Computed values

crystal  space group  case  expt.  theory  remark  mean atomic volume [Å3/atom]
GeSi5  Imm2  -1.5% uniaxial strain along [010]  -  GFN1-xTB (tight binding)  -  22
half-Heusler TiPtSn  -  -  volume 19.48 Å³/atom (diffraction)  DFT (PBEsol)  -  19
ordered GaP0.5As0.25Sb0.25  I-4, #82  -  -  PET-OMAD-S (machine-learned potential)  -  23
NaCdP  P-6m2, #187  -  -  DFT (r2SCAN)  -  24
PH2F3  Cmcm, #63  -  -  r²SCAN+D3(BJ)  doubtful: two programs disagree under rVV10  11
Ca5AsP7  Cm  -  -  DFT (r2SCAN)  -  23
CsHg2InSe4  I222, #23  -  -  DFT (r2SCAN)  -  35
YCo2SiAs  I4mm, #107  -  -  rev-vdW-DF2  -  15
ReGa  P213, #198  -  -  r²SCAN+SOC  -  15
Sc5AgS8  F-43m, #216  -  -  DFT-LDA  -  21
NiAl4  R-3m, #166  -  -  hybrid DFT (HSE06)  -  15
CaCuO2  P4/mmm, #123  -  -  vdW-DF2  -  13
CrFe2ZnN  P4/mmm  -  -  DFT (r2SCAN)  -  11
ordered Hf0.5Ti0.5O3  Pm, #6  -  -  r²SCAN+D3(BJ)  -  11
AlAsSiSe  P3m1, #156  -  -  rVV10  -  25
InGa2P3  I-4m2, #119  +1.2% (001) biaxial strain  -  GFN1-xTB (tight binding)  -  24
SnCl3  C2/m, #12  at 6 GPa  -  r²SCAN+D3(BJ)  doubtful: the cells may differ in a second way, such as a distortion that only some of them made, so their differences needn't come from the stated change  23
HfS3  P21/m, #11  -  -  PET-OMat-S+D3(BJ) (machine-learned potential)  -  20
In3AlSb3As  Cm  -  -  r²SCAN-L  -  32
Mg2CuAlSe4  I-42m, #121  +1.5% (100) biaxial strain  -  DFT (r2SCAN)  -  24
SnGeSi  P-3m1, #164  -  -  GFN1-xTB (tight binding)  -  26
CuAlI4  I-4, #82  -  -  PET-OMat-S+D3(BJ) (machine-learned potential)  -  35
Fe3Ge  Pm-3n, #223  -  Fe3Ge (P63/mmc): volume 12.21 Å³/atom (diffraction)  SevenNet-l3i5 (machine-learned potential)  -  12
BaNiRhP2  I-4m2, #119  -  -  DFT-LDA  -  18